Na₂ZnPH (1 0 0) surface (P2₁/m), film 12.0 angstroms in thickness / LDA (remark: doubtful: it includes the strain energy of another functional's geometry) / γ_surf: 0.40 J/m^2
Tl₂HgBr₄ (1 1 0) surface (C2/m), film 8.4 angstroms in thickness / HSEsol / VBM depth below vacuum: 6.93 eV
InGaAlN₃ (Cc) / WC (remark: doubtful: it includes the strain energy of another functional's geometry) / heat of formation: -0.69 eV atom⁻¹
Ba₃YFe₂O₉ (P-3m1), neutral vacant barium site (site 1 of 2), simulation box of 30 atoms / HSE06 / density of states within about 0.4 eV of the Fermi energy: 0.122 states/eV per atom / spin polarization near EF: 31.80 % / total spin moment per cell: 13.97 μB / largest local magnetic moment (spin contribution): 3.306 μB
Rb₂Te₅ (C2/m) / r2SCAN / heat of formation: -0.65 eV atom⁻¹
Ge4SSe3 (P21), Ag substituting for Ge (site 4 of 4), 1 in 16 / rVV10 / calculated widest gap in the density of states around EF: 0.856 eV / calculated highest occupied to lowest unoccupied eigenvalue gap: 0.000 eV [lab value: GeS0.25Se0.75 (alloy, Pnma): band gap 1.27 eV (nanostructure, diffuse reflectance)]
KSO₄ (P-1), neutral vacant oxygen site (site 1 of 4), 24-site supercell, all Δμ = 0 relative to the elemental phases / SevenNet-l3i5 (machine-learned potential) / E_form: -0.46 eV
HfCo₄Ge₆ (1 0 0) surface (I-42m), film 9.2 angstroms in thickness / HSE03 / calculated electronic band gap: 0.00 eV